Calculations on monoclinic Cu1 Nb3 O8 (P21/c, #14) with RPBE yield a volume per atom of 12.4 Å3/atom. Measurements on it find a volume of 11.67 Å³/atom (diffraction).